Simulation summary

cubic perovskite strontium metasilicate was studied in r²SCAN, where its bulk modulus equals 229 GPa. In the lab, SrSiO3 (Pm-3m) shows a bulk modulus of 211 GPa (diamond-anvil cell P-V data).
Within HSE06+D3, Dy2GeCl2 (space group #166) (remark: 4f levels left out) is found to have a computed band gap of 0.34 eV.
The (111) surface of zirconium monogermanide (ZrGe) (space group #63) was studied in r²SCAN, where its surface energy equals 1.19 J/m².
La2Cu2Al (space group #15) was studied in r2SCAN, quasi-harmonic to first order, where its mean linear thermal expansion at 300 K by r2SCAN equals 12.3 10⁻⁶/K, its mean linear thermal expansion from 300 to 1000 K by r2SCAN equals 12.7 10⁻⁶/K, its mean Grüneisen parameter at 300 K by r2SCAN equals 1.25 and its thermal pressure coefficient at 300 K by r2SCAN equals 2.27 MPa/K.
a ZrMnSi(013) slab (space group #62) was studied in r2SCAN+rVV10, where its work function equals 4.05 eV.
Within r²SCAN, Ni3Zn (space group #139) is found to have a net moment of 0.39 μB per atom.
Within r2SCAN+rVV10, In11S16 (space group P-4m2) is found to have a density of 4.63 g/cm³, an energy above competing phases of 16 meV/atom, a cohesive energy of 3.64 eV/atom and a states at Fermi level of 0.14 per eV per atom.
Within r²SCAN, an ordered Pd3Ga0.5Al0.5(112) slab (space group #123) is found to have a surface energy of 1.33 J/m².